DFT results

Task: estimate the r2SCAN meta-GGA result for cubic Cu3PTe4 in P-43m, No. 215.
Answer: volume 25.7 Å³ per atom

Task: estimate the rVV10 result for SbN9 in R-3 (at 2 GPa).
Answer: volume 13.3 Å³ per atom

Q: What does HSE12 give for orthorhombic Ti3P4 (titanium(IV) phosphide) in Pnma, No. 62?
A: The volume is 15.8 Å³ per atom.

Task: estimate the DFT (PBEsol) result for tetragonal TiPtCu in P4/nmm, No. 129.
Answer: volume 14.3 Å³ per atom

Task: estimate the PET-OMAD-S (machine-learned potential) result for tetragonal LaCoBN in P4/nmm, No. 129.
Answer: volume 12.5 Å³ per atom

Q: What does vdW-DF2 give for orthorhombic Sr2AuZn in Amm2, No. 38 (remark: doubtful: it relaxed to a cell whose proportions differ from the given one's by over 8%)?
A: The volume is 32.8 Å³ per atom.

Experiment gives unstrained Cu3AsS4 (Pmn21) a volume of 18.46 Å³/atom (diffraction).
Q: What does HISS give for cubic Cu3AsS4 in P-43m, No. 215 (+2% uniaxial strain along [110])?
A: The volume is 18.4 Å³ per atom.

Q: What does PET-OMat-S (machine-learned potential) give for trigonal VNbMo4 in P-3m1, No. 164?
A: The volume is 15.8 Å³ per atom.

Q: What does DFT-LDA give for cubic La6Sc2SO in Fm-3m, No. 225?
A: The volume is 28.2 Å³ per atom.

Q: What does mBEEF give for hexagonal Pt5In in P-62m, No. 189?
A: The volume is 15.4 Å³ per atom.

Experiment gives LaCuO3 (R-3c) a volume of 11.54 Å³/atom (diffraction).
Task: estimate the r2SCAN meta-GGA result for rhombohedral perovskite LaCuO3.
Answer: volume 11.5 Å³ per atom

Q: What does optB88-vdW give for SO2Cl2 in Fdd2?
A: The volume is 20.7 Å³ per atom.

Q: What does r2SCAN meta-GGA give for rhombohedral InGaZnO4 (IGZO) in R3m, No. 160?
A: The volume is 11.6 Å³ per atom.

Task: estimate the MACE-MPA-0 (machine-learned potential) result for Cd2SiO4 in I4/mmm.
Answer: volume 10.9 Å³ per atom

Q: What does SCAN give for BeZnSeTe in Pmm2 (+1.2% uniaxial strain along [001])?
A: The volume is 22.4 Å³ per atom.

Task: estimate the rMS-RPBEl result for HfIrPdIn in F-43m.
Answer: volume 17.2 Å³ per atom